Calculated properties

Compound	Space group	Case	Theory	Remark	Result	experiment
Rb3TiF7	P4/mbm, no. 127	-	DFT (r2SCAN)	-	highest infrared-active longitudinal optical mode frequency 658 cm^-1	-
CaIrIn4	Pmma, no. 51	n-type carriers	HSE06+SOC	-	300 K Seebeck coefficient when doped to 1e+18 carriers per cubic centimeter 1 μV/K; 300 K Seebeck coefficient when doped to 1e+19 carriers per cubic centimeter 1 μV/K; 300 K Seebeck coefficient when doped to 1e+20 carriers per cubic centimeter 1 μV/K; 300 K Seebeck coefficient when doped to 1e+21 carriers per cubic centimeter 3 μV/K	-
Na2MnTe2	Ibam, no. 72	at 300 K	r2SCAN+rVV10	-	intragrain lattice thermal conductivity along a for a grain size of 100 nm 1.1 W m⁻¹ K⁻¹; grain-interior phonon thermal conductivity parallel to b at 100 nm grain size 0.51 W m⁻¹ K⁻¹; c-axis lattice thermal conductivity of a single 100 nm grain 1.2 W m⁻¹ K⁻¹	-
UO2(O2)·4H2O	C2/c	-	r2SCAN+rVV10	without LO-TO splitting	highest-frequency Γ mode without LO–TO splitting 3519 cm^-1	-
Na2Ca3Si3O10	C2/c	at 600 K	DFT (r2SCAN)	-	phonon frequency at which cumulative κ_lat reaches 50% of the total 68 cm^-1; phonon frequency at which cumulative κ_lat reaches 90% of the total 224 cm^-1	-
diaspore (aluminum oxide hydroxide)	-	at 600 K	DFT (r2SCAN)	-	phonon frequency at which cumulative κ_lat reaches 50% of the total 199 cm^-1; phonon frequency at which cumulative κ_lat reaches 90% of the total 453 cm^-1	-
BaNiNpS3	Cmcm, no. 63	-	DFT (r2SCAN)	-	vib. free energy (50 K) 31 meV per atom; vib. free energy (100 K) 27 meV per atom; vib. free energy (200 K) 8 meV per atom; vib. free energy (298 K) -23 meV per atom; vib. free energy (600 K) -158 meV per atom; vib. free energy (1000 K) -398 meV per atom	-
SrSi2O5	Cmce, no. 64	-	DFT (r2SCAN)	-	highest infrared-active longitudinal optical mode frequency 1123 cm^-1	-
stannic sulfide	Fd-3m, no. 227	at 300 K	DFT (r2SCAN)	-	phononic part of the thermal conductivity 6.5 W m⁻¹ K⁻¹; isotopically pure κph 6.6 W m⁻¹ K⁻¹; lattice contribution to the thermal conductivity with 100 nm grains 3.3 W m⁻¹ K⁻¹; thermal diffusivity of the lattice 4.1 mm²/s; isochoric volumetric heat capacity 1.59 MJ/(m³ K); Cv-weighted anharmonic phonon linewidth as % of frequency 1.9	SnS2 (P-3m1): thermal conductivity = 3.45 W/(m K) (nanostructure, 16 nm, in the basal plane, 295 K, microfabricated thermoelectric measurement platform)
La2Be2O5	C2/c	-	DFT (r2SCAN)	-	shortest Be–O distance 1.60 Å; shortest La–O distance 2.42 Å	-
CdBeO2	Pna21, no. 33	-	DFT (r2SCAN)	signs depend on the cell's orientation	piezoelectric stress constant (e15) -0.60 C/m²; piezoelectric stress constant (e24) -0.46 C/m²; piezoelectric stress constant (e31) -0.46 C/m²; piezoelectric stress constant (e32) -0.78 C/m²; piezoelectric stress constant (e33) 1.14 C/m²	-
Ag2SeO4	Fddd	holes	r2SCAN+SOC	The undoped crystal's own electrons and holes change the coefficient by 10 μV/K or more up to 10¹⁸ per cm³ at 600 K and up to 10¹⁹ at 900 K, and the second set's often at heavier doping and lower temperature too. Those values, of which some even have their sign reversed, hang on the gap, and on giving electrons and holes the same relaxation time. r2SCAN usually makes a gap too narrow. HSE06 gives these bands a gap of 2.16 eV	300 K Seebeck coefficient when doped to 1e+18 carriers per cubic centimeter 769 μV/K; 300 K Seebeck coefficient when doped to 1e+19 carriers per cubic centimeter 570 μV/K; 300 K Seebeck coefficient when doped to 1e+20 carriers per cubic centimeter 372 μV/K; 300 K Seebeck coefficient when doped to 1e+21 carriers per cubic centimeter 177 μV/K	-
terbium indate	P63cm, no. 185	-	DFT (r2SCAN)	-	rms vibrational amplitude of terbium in the c direction at 298 K 0.067 Å; square root of the mean-square displacement (MSD) of Tb along an axis normal to c at 298 K 0.062 Å; rms vibrational amplitude of indium in the c direction at 298 K 0.059 Å; square root of the mean-square displacement (MSD) of In along an axis normal to c at 298 K 0.068 Å; rms vibrational amplitude of oxygen in the c direction at 298 K 0.075 Å; square root of the mean-square displacement (MSD) of O along an axis normal to c at 298 K 0.077 Å	-
AuCrSe4	P2/m	-	DFT (r2SCAN)	-	root mean square displacement (RMSD) of Au along the crystallographic a axis at 298 K 0.114 Å; √⟨u_b²⟩ of Au at 298 K 0.079 Å; rms vibrational amplitude of gold in the c direction at 298 K 0.085 Å; root mean square displacement (RMSD) of Cr along the crystallographic a axis at 298 K 0.085 Å; √⟨u_b²⟩ of Cr at 298 K 0.079 Å; rms vibrational amplitude of chromium in the c direction at 298 K 0.090 Å	-
C2H7GdO8S	P-1, no. 2	-	r2SCAN+rVV10	-	one-dimensional rms displacement of Gd atoms at 298 K 0.081 Å; one-dimensional rms displacement of H atoms at 298 K 0.224 Å; one-dimensional rms displacement of C atoms at 298 K 0.110 Å; one-dimensional rms displacement of O atoms at 298 K 0.115 Å; one-dimensional rms displacement of S atoms at 298 K 0.087 Å	-
Mg3MoN4	Pmn21, no. 31	n-type carriers	r2SCAN+SOC	-	300 K Seebeck coefficient when doped to 1e+18 carriers per cubic centimeter -745 μV/K; 300 K Seebeck coefficient when doped to 1e+19 carriers per cubic centimeter -546 μV/K; 300 K Seebeck coefficient when doped to 1e+20 carriers per cubic centimeter -350 μV/K; 300 K Seebeck coefficient when doped to 1e+21 carriers per cubic centimeter -160 μV/K	-
orthorhombic calcium zirconium trioxide	Pnma, no. 62	n-type carriers	HSE06+SOC	-	largest ratio of power factor to scattering time at 300 K 16 ×10¹⁰ W/(m K² s); largest ratio of power factor to scattering time at 600 K 45 ×10¹⁰ W/(m K² s); largest ratio of power factor to scattering time at 900 K 71 ×10¹⁰ W/(m K² s)	-
Sr2Ga2S5	Pbca, no. 61	-	DFT (r2SCAN)	-	vib. free energy (50 K) 36 meV per atom; vib. free energy (100 K) 32 meV per atom; vib. free energy (200 K) 15 meV per atom; vib. free energy (298 K) -13 meV per atom; vib. free energy (600 K) -140 meV per atom; vib. free energy (1000 K) -368 meV per atom	-
CdGa4Sb4Se	R3m, no. 160	n-type carriers	HSE06+SOC	-	900 K Seebeck coefficient when doped to 1e+18 carriers per cubic centimeter -373 μV/K; 900 K Seebeck coefficient when doped to 1e+19 carriers per cubic centimeter -248 μV/K; 900 K Seebeck coefficient when doped to 1e+20 carriers per cubic centimeter -170 μV/K	-
rock-salt AgF	Fm-3m	electrons	HSE06+SOC	-	900 K Seebeck coefficient when doped to 1e+18 carriers per cubic centimeter -521 μV/K; 900 K Seebeck coefficient when doped to 1e+19 carriers per cubic centimeter -330 μV/K; 900 K Seebeck coefficient when doped to 1e+20 carriers per cubic centimeter -149 μV/K	-
GdRu2Ge2	I4/mmm, no. 139	-	DFT (PBEsol)	-	current-weighted average electron MFP ⟨ℓ⟩ at 300 K 6.6 nm; current spin polarization (majority spin positive) 17 %	-
indium triphosphide	R-3m, no. 166	-	DFT (r2SCAN)	-	Tc (μ* = 0.10) 0.00 K; Tc (μ* = 0.16) 0.00 K	-
MgCdTe2	Amm2	-	r2SCAN+rVV10 and r2SCAN	-	largest squared electromechanical coupling factor for thickness-shear vibration 0.3 %; highest transverse thin-film piezoelectric coefficient e31,f 0.05 C/m²; maximum piezoelectric energy-harvesting figure of merit (FOM) 0.04 GPa	-
Bi4SnS7	P-3m1, no. 164	-	r2SCAN+rVV10	-	mean on-site force constant Φii of Bi 96 N/m; mean on-site force constant Φii of Sn 54 N/m; mean on-site force constant Φii of S 73 N/m	-